Simulation summary

Q: What does DFT-PBEsol give for AlLuSi2 (space group P-3m1, #164) (remark: doubtful)?
A: The electronic DOS in a window of about ±0.2 eV centered on the Fermi energy is 0.269 states/eV per atom.

Q: What does DFT-r2SCAN give for L12 Pd3Sn (space group Pm-3m) (+0.75% biaxial strain in the (111) plane) (remark: without LO-TO splitting)?
A: The highest optical phonon frequency at Γ is 196 cm^-1.

Q: What does DFT-PBEsol give for YLa3Se4 (space group Pm-3m, #221)?
A: The electronic DOS in a window of about ±0.4 eV centered on the Fermi energy is 0.536 states/eV per atom, the VRH shear modulus G is 34.23 GPa, the Hill-averaged Young's modulus is 89.88 GPa, the maximum zone-centre phonon frequency ω_max of the modelled cell is 198.2 cm^-1, the mixing enthalpy with respect to Fm-3m LaSe and Fm-3m YSe is 26.54 meV per atom and the VRH Poisson's ratio is 0.313.

Measurements on unstrained PtS (P42/mmc) find a density of 10.1 g/cm³.
Task: estimate the DFT-HSE06 result for PtS (space group P42/m, #84) ((001) in-plane biaxial strain of +0.75%).
Answer: length of lattice vector a 6.479 Å, cell parameter along the c axis 6.557 Å, mass density 10.96 g/cm^3, ⟨dNN⟩ 2.323 Å, shortest S nearest-neighbour distance 2.310 Å and d_max from S to its first coordination shell 2.353 Å

Q: What does DFT-PBEsol give for Zn2MgSrH8 (space group Cmmm, #65)?
A: The cell volume per atom is 10.8 Å³/atom.

Q: What does DFT-r2SCAN give for InIr2Ta (space group I4/mmm, #139)?
A: The phonon-limited in-plane resistivity ρab at 300 K is 57.40 micro-ohm cm, the e-ph resistivity at 300 K (I ∥ c) is 10.17 micro-ohm cm, the electron-phonon mass enhancement parameter λ is 0.173 and the average distance an electron travels between collisions at 300 K is 18.61 nm.

As measured, unstrained AlN (Fm-3m) has a = 4.045 Å (powder). As measured, unstrained AlN (hexagonal, P63mc) has a density of 3.26 g/cm³ (theoretical).
Q: What does DFT-r2SCAN give for AlN (space group Fm-3m) (-1.6% uniaxial strain along [111])?
A: The length of lattice vector a is 4.016 Å, the mass density is 4.205 g/cm^3, the ⟨dNN⟩ is 2.008 Å, the shortest Al nearest-neighbour distance is 2.008 Å, the d_max from Al to its first coordination shell is 2.008 Å and the mean strain normal to the load axis is 0.121 %.

Task: estimate the r2SCAN+rVV10 result for ordered Ba1.5Sr0.5N2Br (space group P1, #1).
Answer: electronic DOS in a window of about ±0.2 eV centered on the Fermi energy 0.459 states/eV per atom